When unstrained LiNbO2 (P63/mmc) is measured, the volume is 9.66 Å³/atom (diffraction). LiNbO2 in P63/mmc (+2% uniaxial strain along [11-20]) was studied in r2SCAN, where its V/N equals 9.6 Å³ per atom.
ZnSiN2 in I-42d (-1.2% biaxial strain in the (001) plane) was studied in PBEsol, where its V/N equals 10.1 Å³ per atom.
Within PET-OMat-S (machine-learned potential), La2SrSe3 in #164 is found to have a V/N of 29.3 Å³ per atom.
LaZn4Pd in F-43m was studied in PBEsol, where its V/N equals 17.1 Å³ per atom.
Within r2SCAN, TaSc3Lu3O12 in #146 is found to have a V/N of 12.0 Å³ per atom.
Within r2SCAN, ordered MgS0.8Se0.2 in #139 is found to have a V/N of 18.1 Å³ per atom.
InZn2CuSr in #44 was studied in r2SCAN+SOC, where its V/N equals 21.1 Å³ per atom.
MnCrCaP2 in #119 (-1.5% (100) biaxial strain) was studied in PET-OMat-S (machine-learned potential), where its V/N equals 15.4 Å³ per atom.